Calculated properties

DFT (r2SCAN) gives Nb a longitudinal sound speed of 4.93 km s⁻¹, a transverse sound velocity of 1.67 km s⁻¹ and a θ_Debye of 204 K. Measurements on Nb (Im-3m) find a longitudinal speed of sound of 5.07 km/s, a transverse speed of sound of 2100 m/s (bcc) and a Debye temperature of 275 K (compiled low-temperature limit).
OFR2 gives NbFeSb [F-43m] a longitudinal sound speed of 5.84 km s⁻¹, a transverse sound velocity of 3.17 km s⁻¹ and a θ_Debye of 406 K. When it is measured, the Debye temperature is 375 K (polycrystal, calorimetric, C/T vs T² fit below 11 K).
revPBE+D3 predicts that magnetite (Fe3O4) [Fd-3m, #227] (remark: D3 may have made this false) has a longitudinal sound speed of 6.77 km s⁻¹, a transverse sound velocity of 3.16 km s⁻¹ and a θ_Debye of 485 K. As measured, Fe3O4 (Fd-3m) has a longitudinal speed of sound of 7400 m/s (magnetite, average over directions), a transverse speed of sound of 3407 m/s (magnetite, inverse spinel, single crystal, isotropic average from single-crystal constants, GHz ultrasonic interferometry) and a Debye temperature of 334 K (300 to 800 K, effective value for Fe on tetrahedral A site only, from recoil-free fraction, Mössbauer line areas).
DFT (PBE) predicts that full-Heusler SnZrNi2 has a longitudinal sound speed of 4.93 km s⁻¹, a transverse sound velocity of 2.32 km s⁻¹ and a θ_Debye of 306 K. In the lab, it shows a Debye temperature of 318 K (calorimetric, low-temperature specific heat).
AM05 gives L12 Rh3Ti a longitudinal sound speed of 6.47 km s⁻¹, a transverse sound velocity of 3.66 km s⁻¹ and a θ_Debye of 502 K. Measurements on Rh3Ti (Pm-3m) find a Debye temperature of 526 K (calorimetric).
revPBE+D3 predicts that AlB2-type CrB2 has a longitudinal sound speed of 10.1 km s⁻¹, a transverse sound velocity of 6.23 km s⁻¹ and a θ_Debye of 1047 K. When it is measured, the Debye temperature is 726 K.
optB86b-vdW predicts that half-Heusler MnNiSb [F-43m] has a longitudinal sound speed of 4.91 km s⁻¹, a transverse sound velocity of 2.57 km s⁻¹ and a θ_Debye of 333 K. In experiments on MnNiSb (F-43m), the Debye temperature is 312 K (bulk value, inelastic neutron scattering).
r2SCAN+D3 gives MAX-phase AlTi2N a longitudinal sound speed of 8.96 km s⁻¹, a transverse sound velocity of 5.54 km s⁻¹ and a θ_Debye of 776 K. In the lab, it shows a longitudinal speed of sound of 8.7 km/s (polycrystal, ultrasonic pulse echo), a transverse speed of sound of 5.1 km/s (polycrystal, ultrasonic pulse echo) and a Debye temperature of 600 K (211 MAX phase, diffraction).
DFT (PBE) gives YbB6 [Pm-3m, #221] a longitudinal sound speed of 6.82 km s⁻¹, a transverse sound velocity of 3.80 km s⁻¹ and a θ_Debye of 531 K. In experiments on it, the Debye temperature is 763 K.
DFT (r2SCAN) gives RhGd [Pm-3m, #221] a longitudinal sound speed of 3.81 km s⁻¹, a transverse sound velocity of 1.77 km s⁻¹ and a θ_Debye of 217 K. In the lab, it shows a Debye temperature of 198 K (CsCl type, polycrystal, calorimetric, heat pulse calorimetry).
BLYP predicts that stage-1 RbC8 has a longitudinal sound speed of 8.39 km s⁻¹, a transverse sound velocity of 5.15 km s⁻¹ and a θ_Debye of 256 K. Experimentally, it has a Debye temperature of 361.9 K (calorimetric, low-temperature calorimetry).
optB88-vdW gives grossular (Al2Ca3Si3O12) a longitudinal sound speed of 9.17 km s⁻¹, a transverse sound velocity of 5.37 km s⁻¹ and a θ_Debye of 808 K. In experiments on it, the longitudinal speed of sound is 9.31 km/s (grossular, 298 K, Voigt-Reuss-Hill average), the transverse speed of sound is 5.43 km/s (grossular (garnet)) and the Debye temperature is 824 K (grossular garnet, 300 K).